DFT results

tetragonal PbSn$_2$O$_4$ (P4$_2$/mbc)
functional: r2SCAN meta-GGA
magnetic moment: 0.0 Bohr magnetons per atom

orthorhombic BiSbSe$_3$
functional: r2SCAN+D4
magnetic moment: 0.0 Bohr magnetons per atom

GeS (P21/m)
functional: r2SCAN+D4
magnetic moment: 0.0 Bohr magnetons per atom

monoclinic Mn$_3$In$_2$Cl$_8$ (C2/m)
functional: r2SCAN+rVV10
magnetic moment: 0.0 Bohr magnetons per atom

orthorhombic gallium nitride (Pbca)
functional: r2SCAN meta-GGA
magnetic moment: 0.0 Bohr magnetons per atom

CsRuPtGe2 (I-4m2)
functional: revTPSS
magnetic moment: 0.0 Bohr magnetons per atom

tetragonal Ba$_4$Nd$_4$Cd$_4$HF (I$\bar{4}$)
functional: r2SCAN+rVV10
remark: 4f moments left out; the magnetic order is undecided
magnetic moment: 0.1 Bohr magnetons per atom

hexagonal MnRhP (P$\bar{6}$2m)
functional: r2SCAN meta-GGA
magnetic moment: 0.0 Bohr magnetons per atom
lab value: saturation moment per atom 1 μB (4.2 K, magnetization)

rhombohedral Ni$_6$Zn$_5$As$_2$ (R$\bar{3}$m)
functional: r2SCAN meta-GGA
magnetic moment: 0.0 Bohr magnetons per atom

tetragonal Ti$_8$N$_9$ (I4/mmm)
functional: r2SCAN meta-GGA
magnetic moment: 0.0 Bohr magnetons per atom

tetragonal KAlTe$_2$ (I$\bar{4}$2d)
functional: r2SCAN meta-GGA
magnetic moment: 0.0 Bohr magnetons per atom

rhombohedral TaMoSi$_2$N$_5$ (R3m)
functional: r2SCAN meta-GGA
magnetic moment: 0.0 Bohr magnetons per atom

NaAgF2 (R-3m)
functional: r2SCAN+rVV10
magnetic moment: 0.0 Bohr magnetons per atom

La6WO12 (R-3)
functional: HSE06 hybrid DFT
magnetic moment: 0.0 Bohr magnetons per atom

tetragonal Ba$_2$Sc$_5$Al$_3$O$_2$ (I4/mmm)
functional: DFT (PBEsol)
magnetic moment: 0.0 Bohr magnetons per atom

triclinic La$_8$Sc$_8$SbAsSe$_{20}$Br$_2$ (P1)
functional: r2SCAN meta-GGA
magnetic moment: 0.0 Bohr magnetons per atom